[MACE-MPA-0 (machine-learned potential)] CdGe2O4Zn in Pm, No. 6 (remark: without LO-TO splitting): highest-frequency Γ mode without LO–TO splitting = 500 1/cm
[SevenNet-0 (machine-learned potential)] Ag2TaNbO6 in R3 (remark: without LO-TO splitting): highest-frequency Γ mode without LO–TO splitting = 889 1/cm
[PET-MAD-S 1.6 (machine-learned potential)] MoGa2 in P63/mmc (remark: without LO-TO splitting): highest-frequency Γ mode without LO–TO splitting = 366 1/cm
[GGA-PBE] MgO in Fm-3m, +1.2% biaxial strain in the (111) plane (remark: without LO-TO splitting): highest-frequency Γ mode without LO–TO splitting = 354 1/cm; vs experiment: unstrained MgO (rocksalt, Fm-3m): highest zone-centre phonon = 401 cm⁻¹ (powder, IR absorption)
[non-SCC DFTB (tight binding)] SiO2 in P6222, -0.5% uniaxial strain along [0001] (remark: without LO-TO splitting): highest-frequency Γ mode without LO–TO splitting = 1212 1/cm; vs experiment: unstrained SiO2 (P42/mnm): highest zone-centre phonon = 966.2 cm⁻¹ (Raman)
[r²SCAN] Au4OS in P-43m (remark: without LO-TO splitting): highest-frequency Γ mode without LO–TO splitting = 537 1/cm
[PET-OMat-S (machine-learned potential)] GaRu2Al in Fm-3m, on the lattice of GaNi2Al (remark: without LO-TO splitting): highest-frequency Γ mode without LO–TO splitting = 380 1/cm
[GGA-PBEsol] BaI2 in Pnma (remark: without LO-TO splitting): highest-frequency Γ mode without LO–TO splitting = 109 1/cm
[GGA-PBE] CdPbSeTe in P3m1, No. 156 (remark: without LO-TO splitting): highest-frequency Γ mode without LO–TO splitting = 155 1/cm
[PET-MAD-S 1.6 (machine-learned potential)] MgZnS2 in P3m1 (remark: without LO-TO splitting): highest-frequency Γ mode without LO–TO splitting = 362 1/cm
[MACE-MPA-0 (machine-learned potential)] inverse Heusler AlCoMn2 in F-43m, No. 216 (remark: without LO-TO splitting): highest-frequency Γ mode without LO–TO splitting = 277 1/cm
[LDA] S2Ti in P-3m1, No. 164, (0001) biaxial strain, ε = +3% (remark: without LO-TO splitting): highest-frequency Γ mode without LO–TO splitting = 360 1/cm